Calculated properties

* Tl2Hg3Se4 in C2/c: r²SCANh ΔEf -0.4 eV/atom
* GaS8V4 in F-43m: RPBE atomic volume 18 Å^3/atom; vs measured: volume = 17.34 Å³/atom (diffraction)
* AlO8Te2V in P2_1/c: optB86b-vdW a 7.866 Å, cell length b 4.832 Å, c 17.606 Å, angle between the a and c axes 113.22 deg; vs measured: a = 7.935 Å (298 K, X-ray diffraction, on the paper's own axes)
* K2Cd(CN)4 in Fd-3m: PBE0 calculated smallest valence-to-conduction band separation at the same k-point 8.57 eV